Sn2Pb3MgSe6 (P3m1, #156) | r2SCAN meta-GGA | minimum optical phonon frequency ω_min at the Γ point (imaginary modes negative) 20.35 1/cm
Ti2VAu (Ama2) | PBEsol+DMFT | largest paramagnetic-state d-shell local moment at long times 0.561 μ_B | maximum instantaneous local moment of a d shell 2.083 μ_B | quasiparticle mass enhancement 1.400
Fe2Sb2O7 (C2/m, #12) | GGA-PBEsol (remark: not the ground state) | net magnetic moment μ 0.75 μ_B/atom
LaSc2Zn (P4/mmm) | optB88-vdW (remark: doubtful) | average band velocity magnitude at EF 2.568 10⁵ m/s
Hf2CSi (Pmn21) | PET-OMat-S (machine-learned potential) | minimum optical phonon frequency ω_min at the Γ point (imaginary modes negative) 80.73 1/cm
Ba9TeSe2 (C2/m, #12) | HSE06 hybrid DFT | calculated energy band gap 0.00 eV
Al2AsSb (I-42d, #122) | DFT-LDA | ΘD (elastic) 337.6 K
Ir6ZrHf2Sc3 (C2/m, #12) | r2SCAN meta-GGA | mean atomic volume 17.1 Å^3/atom
Cd4SSe3 (R3m, #160), -1% biaxial strain in the (0001) plane | r²SCAN+D3(BJ) | strain energy 1.535 meV atom⁻¹ | average in-plane stress (tensile positive) -0.895 GPa
Sr2Ni2In5Sn (C2) | HSE06 hybrid DFT | mean atomic volume 24.5 Å^3/atom
InZnPd10 (C2/m, #12) | HSE06 hybrid DFT | electronic DOS in a window of about ±0.4 eV centered on the Fermi energy 0.733 states/eV per atom
ZnNaAs (P-6m2, #187) | PET-MAD-S 1.6 (machine-learned potential) | mean atomic volume 22.5 Å^3/atom
Zn2Ag2SrBa (P-3m1, #164) | HSE06 hybrid DFT | calculated energy band gap 0.00 eV
calcium fluorobromide (F-43m, #216) | r2SCAN meta-GGA | mean atomic volume 22.3 Å^3/atom
3R-gallium selenide, +2% uniaxial strain along [1-100], other dimensions held | rVV10 (remark: doubtful: the gap is so narrow that the bands may be crossed or inverted) | calculated energy band gap 0.14 eV [experiment: unstrained GaSe (R3m): band gap 2.01 eV (295 K, photoluminescence peak)]
Mg6Ag2Pd (P-3m1) | MACE-MPA-0 (machine-learned potential) | minimum optical phonon frequency ω_min at the Γ point (imaginary modes negative) 47.12 1/cm
NiCrBaAs2 (I-4m2, #119), at 16 GPa | HSE06 hybrid DFT (remark: doubtful) | calculated energy band gap 0.00 eV
WAlLaO6 (P312, #149) | DFT-LDA (remark: doubtful: it includes the strain energy of another functional's geometry) | formation enthalpy -3.17 eV atom⁻¹
Li2CsF3 (Immm, #71) | r2SCAN meta-GGA (remark: without LO-TO splitting) | highest-frequency Γ mode without LO–TO splitting 436 1/cm
SnSi7 (Cm, #8), +1.6% biaxial strain in the (001) plane | evGW0@r²SCAN | calculated minimum direct band gap 1.129 eV
AgFrF5 (C2/m, #12), -1% biaxial strain in the (010) plane | HISS | calculated energy band gap 0.00 eV
Heusler Co2MnSi | r²SCAN+SOC | electronic DOS in a window of about ±0.2 eV centered on the Fermi energy 0.279 states/eV per atom | maximum atom-resolved spin moment 3.167 μ_B | largest orbital moment magnitude on any atom 0.020 μ_B [experiment: ordered moment 3.6 μB (L21, for Mn)]
Al4P3Sb (R3m, #160), -1.2% uniaxial strain along [0001] | GGA-PBEsol | mean atomic volume 22.3 Å^3/atom
Nb3Pd (Pm-3n) | WC | calculated energy band gap 0.00 eV